Computed values

Experiment gives PbTe (Fm-3m) a formation enthalpy of -0.364 eV/atom. When rock-salt PbTe (space group Fm-3m) is calculated with revPBE, the formation energy is -0.45 eV per atom.
When VSiC2 (space group P6_3mc, #186) is calculated with PET-MAD-S 1.6 (machine-learned potential), the shear modulus (Hill average) is 105.6 GPa, the Young's modulus (Hill average) is 272.5 GPa, the elastic constant C11 is 386.1 GPa, the elastic constant C12 is 123.2 GPa, the elastic constant C13 is 135.6 GPa and the elastic constant C33 is 391.2 GPa.
We ran DFT (PBE) on PbAl2HfO6 (space group P-3m1) and found that its density is 7.161 g/cm³, its mean distance to the nearest neighbour is 1.943 Å, its lattice constant a is 3.481 Å, its lattice constant c is 11.84 Å and its mean distance from the Hf site to its 8 nearest neighbours is 2.188 Å.
We ran MACE-MPA-0 (machine-learned potential) on MgZn3O4 (magnesium zinc oxide) (space group Amm2, #38) and found that its volume is 12.9 Å³ per atom.
When GeHf2O6 (space group C2) (+2.4% biaxial strain in the (100) plane) is calculated with DFT (PBE), the energy relative to the unstrained cell is 2.254 meV/atom and the mean in-plane stress, positive in tension is 1.127 GPa.
We ran DFT (PBE) on a two-dimensional structure of TiReS2Se2 (remark: doubtful) and found that its work function is 5.68 eV.
We ran DFT (PBE) on In3Al3As2Sb4 (space group Cm, #8) (+2.25% [001] uniaxial strain) and found that its energy relative to the unstrained cell is 3.146 meV/atom and its uniaxial stress, positive in tension is 1.440 GPa.
Measurements on LiF (Fm-3m) find a band gap of 13.6 eV (direct, at zone centre). When zinc-blende LiF (space group F-43m, #216) is calculated with GW (G0W0 from PBE), the calculated smallest direct gap is 12.22 eV.
We ran DFT (PBEsol) on Sr2ZnN2 (strontium zinc nitride) (space group I4/mmm, #139) ((100) plane strained biaxially by -2%) and found that its electron effective mass is 0.53 electron masses.
We ran SevenNet-l3i5+D3(BJ) (machine-learned potential) on NaMg2Ta3O10 (sodium magnesium tantalum oxide) (space group P4/mmm, #123) (remark: without LO-TO splitting) and found that its highest zone-center phonon is 907 cm⁻¹.
We ran DFT (PBEsol) on ThCdSe3 (space group Cmcm) and found that its volume is 25.0 Å³ per atom.
When SiGe7 (space group Pmm2, #25) is calculated with GFN1-xTB (tight binding), the lowest optical phonon at the zone centre (negative if imaginary) is 60.26 cm⁻¹.
When NaLiMg2F6 (sodium lithium magnesium fluoride) (space group Amm2, #38) ((100) plane strained biaxially by -1%) is calculated with r2SCAN meta-GGA, the longest distance from Li to its first shell of neighbours is 1.977 Å.
When Ag5Ge2 (space group R-3m) (+1% biaxial strain in the (10-10) plane) is calculated with SCAN, the density of states within about 0.2 eV of the Fermi level is 0.312 states/eV per atom, the energy relative to the unstrained cell is 0.938 meV/atom and the mean in-plane stress, positive in tension is 0.752 GPa.
We ran DFT (PBEsol) on Si7C (space group P-43m, #215) and found that its density of states within about 0.2 eV of the Fermi level is 0.056 states/eV per atom.
We ran revPBE on a two-dimensional structure of In5GaTe2Se4 (biaxial strain ε_∥ = -3%) and found that its hole mass (harmonic mean over directions) is 0.225 m_e.
When Zn2PCl (space group P3m1, #156) ((0001) plane strained biaxially by +3%) is calculated with SevenNet-l3i5+D3(BJ) (machine-learned potential), the energy relative to the unstrained cell is 13.39 meV/atom and the mean in-plane stress, positive in tension is 2.985 GPa.
We ran r2SCAN+rVV10 on WMo3Se8 (tungsten molybdenum selenide) (space group Pmm2, #25) (+1.5% biaxial strain in (010), no Poisson relaxation) and found that its electron effective mass is 0.70 electron masses.
When InGa2AlP4 (indium gallium aluminum phosphide) (space group Pm, #6) is calculated with PET-OMAD-S (machine-learned potential), the volume is 21.5 Å³ per atom.
We ran DFT (PBEsol) on CrO (chromium oxide) (space group P4_2/mmc, #131) (remark: doubtful) and found that its hole mass (harmonic mean over directions) is 6.073 m_e.
When ScAlN2 (scandium aluminum nitride) (space group P4/mmm, #123) (+1% [100] uniaxial strain) is calculated with GW (G0W0 from PBE), the calculated smallest direct gap is 1.726 eV.
When intermetallic PtCu (space group Cmmm, #65) is calculated with DFT (PBE), the mean Fermi velocity is 7.343 10⁵ m/s.
When LiSb2 (lithium antimonide) (space group Pa-3, #205) is calculated with PW91, the density of states within about 0.4 eV of the Fermi level is 0.660 states/eV per atom.
When BeNd3CrS7 (beryllium neodymium chromium sulfide) (space group P6_3, #173) is calculated with DFT (PBE) (remark: 4f levels left out), the calculated gap between filled and empty bands at the mesh's k-points, which can be wider than the band gap (0 if under 0.1 eV) is 1.18 eV.
In experiments on SrHfO3 (cubic perovskite, Pm-3m), the band gap is 6.1 eV. We ran PBE0 on tetragonal SrHfO3 (space group I4/mcm) and found that its calculated band gap is 6.46 eV.
We ran DFT-LDA on TlCaCl3 (thallium calcium chloride) (space group Pm-3m, #221) (in the unit cell of CsCaCl3) and found that its lowest optical phonon at the zone centre (negative if imaginary) is -54.62 cm⁻¹.
We ran CHGNet 0.3.0 (machine-learned potential) on BaZnO2 (barium zinc oxide) (space group P3_121, #152) ((0001) plane strained biaxially by +1.5%) and found that its energy relative to the unstrained cell is 2.490 meV/atom and its mean in-plane stress, positive in tension is 1.501 GPa.
Measurements on MnFe4B2P (alloy, tetragonal Cr5B3 type, I4/mcm) find a saturation moment per atom of 0.9387 μB (5 K, SQUID magnetometry). We ran DFT (PBEsol) on MnFe4B2P (space group I4/mcm) and found that its magnetic moment is 1.02 μB per atom.
When MgSnN2 (space group P3m1) is calculated with DFT (PBE), the volume is 14.5 Å³ per atom.
We ran HSE06 hybrid DFT on TlAlPAs (space group Pmm2, #25) (in the unit cell of InAlPAs) and found that its calculated band gap is 1.05 eV.
We ran HSE06@PBE on Li4SiGeO6 (space group Cm, #8) (-1.2% [001] uniaxial strain) and found that its calculated smallest direct gap is 6.461 eV.
We ran SevenNet-0 (machine-learned potential) on In6P5As (space group C222) and found that its volume is 26.8 Å³ per atom.